Benchmark for C12H12N10O10S2Zn (P-1)

Volume
- calculated, r2SCAN+rVV10: 10.62 Å³/atom
- measured: 10.98 Å³/atom (293 K, diffraction)